## YPdGa in P-62m, #189
r2SCAN-L results
remark: doubtful
near-Fermi-level density of states (DOS, window half-width ≈ 0.2 eV): 0.667 states/eV per atom

## Na4C4P3N in Pmm2, #25
PBEsol results
m_e*: 1.03 m_e

## CAl4Cl6O in R3m, at 0.5 GPa
r2SCAN+D4 results
calculated bandgap energy: 2.8 eV

## Na2SnI4 in Cmmm, #65
HSE06 results
calculated lowest direct bandgap: 3.191 eV

## Ca3V2O6 in R-3c, #167
MACE-MPA-0 (machine-learned potential) results
elastic stiffness constant C44: 30.37 GPa
Poisson's ratio (Voigt–Reuss–Hill average): 0.316
polycrystalline longitudinal elastic wave velocity v_l: 6.594 km/s
transverse acoustic velocity v_T in polycrystalline form: 3.421 km/s
Debye temperature Θ_D from the average sound velocity: 493.8 K

## MgErIr4 in F-43m, #216
SCAN+rVV10 results
near-Fermi-level density of states (DOS, window half-width ≈ 0.2 eV): 0.883 states/eV per atom
spin polarisation in the vicinity of the Fermi level: 1.05 %
highest spin moment of any atom: 3.047 μB

## NaCdBr3 in R-3, #148
PBEsol results
K_0: 25 GPa

## C7H6N4S in P-1, at 0.5 GPa
HSE06+D3(BJ) results
calculated lowest direct bandgap: 2.913 eV

## Sn3N4 in Pnma, #62
PBEsol results
average volume per atom: 13 Å³/atom

## UFe4Si4 in I4/m, #87, +2.4% biaxial strain in the (001) plane
r2SCAN results
remark: not the ground state; doubtful
average volume per atom: 15 Å³/atom

## FrLiHgSe2 in I-4m2, #119
PBEsol results
remark: without LO-TO splitting
highest optical phonon frequency at Γ: 280 cm^-1

## chalcopyrite CuTlTe2, +2.25% shear strain between [100] and [001]
r2SCAN results
near-Fermi-level density of states (DOS, window half-width ≈ 0.2 eV): 0.086 states/eV per atom
elastic strain energy: 1.269 meV atom⁻¹
stress in shear: 0.561 GPa

## Al8N4AsP3 in Cm, #8, +0.75% uniaxial strain along [010]
OFR2 results
elastic strain energy: 0.705 meV atom⁻¹
uniaxial stress (tension positive): 1.450 GPa

## Mn2GeSe4 in I-42m, #121
r2SCAN results
remark: doubtful: it relaxed to a cell whose proportions differ from the given one's by over 8%
average volume per atom: 26 Å³/atom
measured: Mn2GeSe4 (Pnma): volume 23.35 Å³/atom (diffraction)

## W2Mo2NbCrC6 in Cm, #8
LAK results
near-Fermi-level density of states (DOS, window half-width ≈ 0.4 eV): 0.326 states/eV per atom

## WSn3S4Se4 in Pm
SCAN+rVV10 results
remark: doubtful: it includes the strain energy of another functional's geometry
E_f: -0.4 eV/atom

## Na2MnSiSe4 in P-4, #81
HSE06 results
calculated bandgap energy: 3.1 eV

## GeSe in Pmma
r2SCAN+rVV10 results
near-Fermi-level density of states (DOS, window half-width ≈ 0.2 eV): 0.082 states/eV per atom

## Hf3Cr2In3 in Immm, #71, no spin
HSE06 results
calculated bandgap energy: 0.0 eV

## ZrPt2Se4Te2 in P3m1, #156
rev-vdW-DF2 results
average volume per atom: 24 Å³/atom

## Cs2H2SSe in P-1, #2
HSE06 results
calculated bandgap energy: 3.9 eV

## Pb3SnS4 in C2/m, #12, C2/m order with 46% unlike pairs
SOGGA results
average volume per atom: 25 Å³/atom

## CsUO3Br in P2_1/m, #11, +2% uniaxial strain along [010]
PBEsol results
lowest zone-center optical phonon frequency (negative if imaginary): 26.85 cm^-1
mean electronic dielectric constant ε_∞: 3.800
n_avg (long-wavelength limit, mean over directions): 1.949

## Ru4Cu in I4/m, +5.4% shear strain between [100] and [001]
r2SCAN results
near-Fermi-level density of states (DOS, window half-width ≈ 0.2 eV): 1.165 states/eV per atom
elastic strain energy: 20.27 meV atom⁻¹
stress in shear: 8.935 GPa

## CeCuHf2N4 in Cmcm
r2SCAN results
magnetization M: 0.1 μB per atom

## SnGeSeTe in R3m, #160
LDA results
average volume per atom: 26 Å³/atom

## HgS in P3m1, #156
SevenNet-0 (machine-learned potential) results
average volume per atom: 27 Å³/atom
measured: HgS (F-43m): volume 25.05 Å³/atom (diffraction)

## Ni5Cu2Al7 in Cmmm
PBEsol results
average volume per atom: 12 Å³/atom

## CaMgCo4 in F-43m, #216
LDA results
average volume per atom: 13 Å³/atom

## BaAl2Zr2O8 in P-3
LDA+U results
hole effective mass m_h* harmonically averaged over directions: 4.517 m_e

## PbGeSi3 in C2/m, #12
PBEsol results
E_f: 0.2 eV/atom

## LaClAt2 in R3m, #160, +1% biaxial strain in the (0001) plane
N12-SX results
m_e*: 0.71 m_e